DFT results

Au4I3Cl (Imm2) by hybrid DFT (HSE06) => calculated least direct gap 2.73 eV
monoclinic NaGeOsO5 (C2/c) by r2SCAN+rVV10 => calculated least direct gap 1.13 eV
tetragonal Ra2NiN2 (I4/mmm) by DFT (r2SCAN) => calculated least direct gap 1.10 eV
RbZn4As3 (P4/mmm) by hybrid DFT (HSE06) => calculated least direct gap 0.69 eV [experiment: band gap = 0.58 eV (polycrystal, Arrhenius fit of intrinsic resistivity above 595 K)]
trigonal VBr2 (P312) by r2SCAN+U => calculated least direct gap 2.55 eV
monoclinic Na10Hg2S7 (C2) by DFT (r2SCAN) => calculated least direct gap 2.59 eV
triclinic Ca2(SeO3)(SeO4) (P-1) by r2SCANh => calculated least direct gap 5.47 eV, density 3.75 g/cm³, energy above competing phases 10 meV/atom
γ-GaSe (R3m) by hybrid DFT (HSE06) => calculated least direct gap 1.98 eV [experiment: band gap = 2.01 eV (295 K, photoluminescence peak)]
trigonal In4As2Se3 (P3m1) by hybrid DFT (HSE06) => calculated least direct gap 0.39 eV
trigonal TlScS2 (P-3m1) by hybrid DFT (HSE06) => calculated least direct gap 2.78 eV, density 5.51 g/cm³, energy above competing phases 29 meV/atom
MgAl2Se4 (P3m1) by hybrid DFT (HSE06) => calculated least direct gap 0.94 eV, density 3.92 g/cm³
monoclinic Rb2NbCl4F2 (C2/m) by r2SCAN+rVV10 => calculated least direct gap 1.30 eV
rhombohedral Cu3ScSe3 (R-3) by DFT (r2SCAN) => calculated least direct gap 1.09 eV
Na2CuCdF7 (Imma) by hybrid DFT (HSE06) => calculated least direct gap 3.00 eV, density 4.00 g/cm³
Li2FeF5 (C2/c) by r2SCAN+U => calculated least direct gap 3.63 eV
orthorhombic K2ReN3 (Cmc21) by DFT (PBE) => calculated least direct gap 0.97 eV
V5O4(PO4)2 (P-1) by DFT (r2SCAN) => calculated least direct gap 0.37 eV
monoclinic Sc2O3 by hybrid DFT (HSE06) => calculated least direct gap 5.52 eV [experiment: Sc2O3 (cubic, Ia-3): band gap = 6.0 eV]
NaVO3 (Pnma) by DFT (r2SCAN) => calculated least direct gap 3.45 eV [experiment: NaVO3 (C2/c): band gap = 3.1 eV (powder, 295 K, diffuse reflectance)]
cubic Cs2TlAsCl6 (Fm-3m) by hybrid DFT (HSE06) => calculated least direct gap 2.05 eV
monoclinic Ba2BC2N2(CN) (Cm) by DFT (r2SCAN) => calculated least direct gap 1.76 eV
trigonal K4Hf5O12 (P-3m1) by hybrid DFT (HSE06) => calculated least direct gap 4.79 eV, calculated band gap with spin-orbit coupling 4.79 eV, density 6.82 g/cm³, energy above competing phases -15 meV/atom
Li2BeB2O5 (C2) by hybrid DFT (HSE06) => calculated least direct gap 9.17 eV, density 2.94 g/cm³
RbTlH2 (Cmcm) by hybrid DFT (HSE06) => calculated least direct gap 0.32 eV
triclinic Si2BrF7 (P1) by hybrid DFT (HSE06) => calculated least direct gap 6.74 eV
trigonal Th2N2Se (P-3m1) by hybrid DFT (HSE06) => calculated least direct gap 2.47 eV, density 9.44 g/cm³ [experiment: density = 9.43 g/cm³ (Ce2O2S type, X-ray density, X-ray diffraction)]
trigonal AgRhP2S6 (P-31c) by hybrid DFT (HSE06) => calculated least direct gap 1.77 eV
tetragonal Cr2HF7 (I41md) by r2SCAN+U => calculated least direct gap 3.23 eV
α-Na2MoO4 by hybrid DFT (HSE06) => calculated least direct gap 6.00 eV [experiment: optical gap = 4.57 eV (absorption edge from [F(R)hv]^2 plot, UV-Vis diffuse reflectance)]
rhombohedral Sr2AsI (R-3m) by hybrid DFT (HSE06) => calculated least direct gap 2.34 eV
tetragonal Pb2OF2 (P42/nmc) by hybrid DFT (HSE06) => calculated least direct gap 4.08 eV
tetragonal LiNiOF (P4/nmm) by r2SCAN+U => calculated least direct gap 3.73 eV